ordered PdSi0.5Ge2.5P2 [P1, No. 1]
functional: PET-MAD-S 1.6 (machine-learned potential)
mean atomic volume: 18.5 Å³ per atom

ordered SrNa2Se1.5S0.5 [Cm, No. 8]
functional: BEEF-vdW
mean atomic volume: 27.8 Å³ per atom

Li2BaCd2Ge2 [C2/m]
functional: PBEsol
mean atomic volume: 22.0 Å³ per atom

scandium zirconium nitride ScZr2N3 [P-3m1, No. 164]
functional: PBEsol
mean atomic volume: 11.6 Å³ per atom

beryllium zinc selenide BeZnSe2 [Pmc21, No. 26]
functional: PBEsol
mean atomic volume: 19.5 Å³ per atom

RuRh4 [R-3m]
functional: PBEsol
mean atomic volume: 13.5 Å³ per atom

Ta4Se5S3 [Cm]
functional: rVV10
mean atomic volume: 22.2 Å³ per atom

Ag3AsO4 [R3c]
functional: r2SCAN
mean atomic volume: 14.5 Å³ per atom
expt.: Ag3AsO4 (P-43n): volume 14.31 Å³/atom (diffraction)

NbIr5 [P2/m]
functional: BEEF-vdW
mean atomic volume: 15.1 Å³ per atom

calcium germanide CaGe3 [I4/mmm, No. 139]
functional: r2SCAN
mean atomic volume: 20.7 Å³ per atom

PbSiGe6 [I-4]
functional: PBEsol
mean atomic volume: 24.2 Å³ per atom

FeW3B4 [Pc]
functional: r2SCAN
mean atomic volume: 10.0 Å³ per atom

ordered Mg0.5Zn0.5InSn [Ibam, No. 72]
functional: r2SCAN
mean atomic volume: 24.6 Å³ per atom

Sc-Fe compound Sc5Fe [P-1, No. 2]
functional: PET-OMat-S (machine-learned potential)
mean atomic volume: 21.7 Å³ per atom

RuAsTe [P21/c, No. 14]
functional: PET-MAD-S 1.6 (machine-learned potential)
mean atomic volume: 20.1 Å³ per atom

La3Au2Si4 [C2/m]
functional: r2SCAN
mean atomic volume: 22.8 Å³ per atom